wurtz-stannite Ag2CdGeS4, Re at the Ge position, 1 out of 4
functional: PBEsol
computed largest energy gap near the Fermi level: 0.704 eV
computed HOMO-LUMO gap: 0.000 eV
experimental value: undoped Ag2CdGeS4 (Pna21): band gap 2.32 eV (UV/vis/NIR diffuse reflectance)

8H-CdI2 in P3m1, S substituting for I (site 2 of 8), 1 in 24
functional: r2SCAN+D3(BJ)
computed largest energy gap near the Fermi level: 2.121 eV
computed HOMO-LUMO gap: 0.433 eV
experimental value: CdI2 (P63mc): band gap 3.2 eV (an indirect gap, at an unstated temperature, by optical absorption, on a single crystal)

rhombohedral perovskite BiAlO3, Pt at the Bi position, 1 out of 8
functional: vdW-DF-cx
computed largest energy gap near the Fermi level: 0.669 eV
computed HOMO-LUMO gap: 0.669 eV

Ge4Si3 in Cm, C substituting for Ge (site 6 of 8), 1 in 24
functional: GFN1-xTB (tight binding)
computed largest energy gap near the Fermi level: 0.383 eV
computed HOMO-LUMO gap: 0.383 eV

SrCrF4 in I4/mcm, Cl at the F position, 1 out of 16
functional: r²SCAN
computed largest energy gap near the Fermi level: 2.011 eV
computed HOMO-LUMO gap: 2.011 eV

K2TlSbCl6 in R3, neutral K vacancy (site 2 of 2), 30-atom cell
functional: HSE06
computed largest energy gap near the Fermi level: 2.694 eV
computed HOMO-LUMO gap: 0.000 eV

3R-MoS2 in R3m
functional: HSE06+D3(BJ)
computed largest energy gap near the Fermi level: 1.397 eV
computed HOMO-LUMO gap: 1.397 eV

MoSTe, W at the Mo position (8-fold site) in a sheet, 1 out of 12
functional: HISS
computed largest energy gap near the Fermi level: 1.805 eV
computed HOMO-LUMO gap: 1.805 eV

Al7P2As5 in I-4m2, neutral interstitial P, simulation box of 70 atoms
functional: LDA
remark: doubtful
computed largest energy gap near the Fermi level: 0.743 eV

Ag3PS4 in Pmn2_1, Co at the Ag position (site 2 of 2), 1 out of 12
functional: LDA
remark: doubtful
computed largest energy gap near the Fermi level: 0.208 eV
experimental value: undoped Ag3PS4 (Pmn21): band gap 2.43 eV (powder, diffuse reflectance)

LaSAt in R-3m, Cl at the S position, 1 out of 8
functional: DSH
computed largest energy gap near the Fermi level: 2.776 eV
net spin magnetisation per cell: 1 μ_B
maximum local spin moment: 0.061 μ_B

ordered Cd0.125Zn0.875O in P3m1
functional: rev-vdW-DF2
computed largest energy gap near the Fermi level: 0.244 eV
computed HOMO-LUMO gap: 0.244 eV

half-Heusler ZrPdGe, Ni at the Pd position, 1 out of 16
functional: GW (G₀W₀@PBE)
computed largest energy gap near the Fermi level: 0.888 eV
computed HOMO-LUMO gap: 0.888 eV

K2PdO2 in Cmc2_1, Sr at the K position (18-fold site), 1 out of 12
functional: HSE06
computed largest energy gap near the Fermi level: 1.562 eV
computed HOMO-LUMO gap: 0.934 eV
net spin magnetisation per cell: 1 μ_B
maximum local spin moment: 0.388 μ_B

ordered W0.75Mo0.25S2 in P-6m2, neutral S antisite on the Mo site, simulation box of 48 atoms
functional: HSE06+D3(BJ)
computed largest energy gap near the Fermi level: 0.563 eV
computed HOMO-LUMO gap: 0.357 eV
experimental value: W0.75Mo0.25S2 (alloy, P63/mmc): optical gap 1.9 eV (1 layer, reflectance contrast at room temperature)

scheelite-type YVO4
functional: HSE06
computed largest energy gap near the Fermi level: 4.398 eV
computed HOMO-LUMO gap: 4.398 eV
experimental value: YVO4 (I41/amd): optical gap 3.78 eV (at an unstated temperature, by optical absorption, on a single crystal)

Ga2AlP3 in P-4m2, neutral Ga vacancy (site 2 of 3), 48-atom cell
functional: SCAN+rVV10
remark: doubtful: the moment doesn't fit the electron count, so bands are partly filled on this k-mesh
computed largest energy gap near the Fermi level: 0.970 eV
computed HOMO-LUMO gap: 0.000 eV

In3Al2AsSb4 in C2, neutral In-site vacancy (next to 4 Sb), simulation box of 30 atoms
functional: r²SCAN
computed largest energy gap near the Fermi level: 0.676 eV
computed HOMO-LUMO gap: 0.000 eV

Ca2Al2Se5 in P-3m1, Te at the Se position (6-fold site), 1 out of 20
functional: HSE06+D3(BJ)
computed largest energy gap near the Fermi level: 1.456 eV
computed HOMO-LUMO gap: 1.456 eV

Sc3GaAlN5 in R3m
functional: DD-RSH-CAM
computed largest energy gap near the Fermi level: 1.974 eV
computed HOMO-LUMO gap: 1.974 eV

MnSbS2Br in C2/m, Cr at the Mn position (next to 4 Br and 2 S), doped with 16.7% chromium
functional: HSE06
remark: doubtful
computed largest energy gap near the Fermi level: 1.354 eV

ilmenite-type ZnSiO3 in R-3, Ni at the Si position, 1 out of 14
functional: r2SCAN+rVV10
computed largest energy gap near the Fermi level: 2.519 eV
computed HOMO-LUMO gap: 2.134 eV

GeBi4Te7 in P-3m1, Er substituting for Bi (site 2 of 2), 1 in 12
functional: HISS
remark: doubtful
computed largest energy gap near the Fermi level: 1.157 eV
experimental value: undoped GeBi4Te7 (P-3m1): band gap 0.21 eV (powder, temperature dependence of resistivity in the intrinsic region)

YCd2SbO6 in R3, P at the Sb position, 1 out of 4
functional: PBE0
computed largest energy gap near the Fermi level: 4.077 eV
computed HOMO-LUMO gap: 4.077 eV

VPO5, 2D sheet
functional: HSE06
computed largest energy gap near the Fermi level: 3.332 eV
computed HOMO-LUMO gap: 3.332 eV

ordered Ga0.25Al0.75N in P-4m2, Hg at the Al position (site 2 of 2), 1 out of 24
functional: HSE06
computed largest energy gap near the Fermi level: 3.206 eV
computed HOMO-LUMO gap: 0.514 eV
net spin magnetisation per cell: 1 μ_B
maximum local spin moment: 0.164 μ_B
experimental value: Ga0.25Al0.75N (alloy, wurtzite, P63mc): band gap 5.25 eV (film, 300 K, deep-UV photoluminescence)

Ga2Ti2O7 in P2_1/c
functional: RS-DDH
computed largest energy gap near the Fermi level: 6.060 eV
computed HOMO-LUMO gap: 6.060 eV

InGa6Sb7 in P1, neutral Sb-site vacancy (site 5 of 7), simulation box of 28 atoms
functional: HSE06
computed largest energy gap near the Fermi level: 0.372 eV
computed HOMO-LUMO gap: 0.000 eV

InAl3P2Sb2 in P3m1, neutral Al vacancy (next to 4 Sb), 32-atom cell
functional: DD-RSH-CAM
remark: doubtful
computed largest energy gap near the Fermi level: 0.203 eV
computed HOMO-LUMO gap: 0.000 eV
net spin magnetisation per cell: 0.500 μ_B
maximum local spin moment: 0.057 μ_B

thortveitite-type Mn2P2O7 in C2/m
functional: LDA
remark: not the ground state
computed largest energy gap near the Fermi level: 1.892 eV
computed HOMO-LUMO gap: 1.892 eV

ilmenite-type ZnSnO3, In at the Zn position, 1 out of 8
functional: HSE06
computed largest energy gap near the Fermi level: 2.831 eV
computed HOMO-LUMO gap: 0.000 eV
experimental value: undoped ZnSnO3 (R-3): optical gap 3.7 eV (at an unstated temperature, by optical absorption)

ZnAl2O4 spinel in Fd-3m, Mo at the Al position, 1 out of 8
functional: r²SCAN
remark: doubtful
computed largest energy gap near the Fermi level: 2.173 eV